First-principles data

crystal, symmetry, case, method, remark, vacuum work function [eV], experiment
HgPBr, Cm, "sheet, 2 layers", LDA, doubtful, 3.58, -
ReSTe, "F-43m, cubic", "(001) slab, 10.0 Å slab", PBE, -, 4.49, -
LaMn2Ge2, "I4/mmm, tetragonal", "(101) slab, 7.5 Å slab", PBEsol, -, 4.39, -
TiTaSiGe, "Cm, monoclinic", "(010) slab, 5.4 Å slab", PBE, -, 4.27, -
YGaPb, "P-62m, hexagonal", "(10-10) slab, 13.3 Å slab", LDA, -, 3.39, -
CoAuIn4, "R-3m, rhombohedral", "(11-20) slab, 4.5 Å slab", PBE, -, 4.04, -
titanium, "Fm-3m, cubic", "(001) slab, 10.3 Å slab", PBE, -, 3.98, Ti (P63/mmc): work function 4.33 eV
YSc, P-6m2, "(11-20) surface, 6.9 Å film", PBEsol, -, 3.01, -
Hf2ZrCN2, "P-3m1, trigonal", "(10-10) slab, 11.2 Å slab", PBEsol, -, 3.79, -
TaWN2, P-6m2, "(11-20) surface, 8.7 Å film", PBE, -, 4.45, -
WMoSi4, C2/m, "(100) surface, 15.6 Å film", PBE, -, 4.47, -
orthorhombic nickel monosilicide, "Pnma, orthorhombic", "(001) slab, 5.5 Å slab", PBE, -, 4.36, NiSi (Pnma): work function 4.84 eV
KSnAs, -, "slab model of the (10-10) surface, ca. 7 Å thick, outermost arsenic exchanged for bismuth", WC, -, 3.17, -
TiZrPTe2, -, "neutral Te-on-P antisite (Te(P)) (next to 4 Ti and 2 Zr) in a sheet, cell size N_atoms = 20", PBE, -, 4.94, -
rock-salt aluminum arsenide, -, "(001) slab, 7.9 Å slab", PBE+D3(BJ), -, 4.78, -
Lu2Pd2In, -, "(100) film, about 8 Å thick (on the ordered crystal's own axes), with La for the outermost Lu", PBEsol, -, 2.66, -
Ba2P, "R-3m, rhombohedral", "(10-11) slab, 11.7 Å slab", PBEsol, -, 2.00, -
VSSe, "P3m1, trigonal", "2D form, 2-layer slab", LDA, doubtful, 5.08, -
ordered W0.6Mo0.4, "Fmmm, orthorhombic", "(010) slab, 6.7 Å slab", LDA, -, 4.81, -
Au3In2Sb, C2/m, "(010) surface, 7.9 Å film", PBEsol, -, 4.22, -
CoNiSi2, "Pmc21, orthorhombic", "(010) slab, 11.5 Å slab", PBE, -, 4.20, -
CrPAs, C2/m, "(100) surface, 3.6 Å film", PBE, doubtful, 4.41, -
manganese aluminum germanide, -, "slab model of the (100) surface, ~8 Å thick", PBEsol, -, 4.64, -
AuSbTe2, "R3m, rhombohedral", "(11-20) slab, 6.2 Å slab", PBE, -, 4.54, -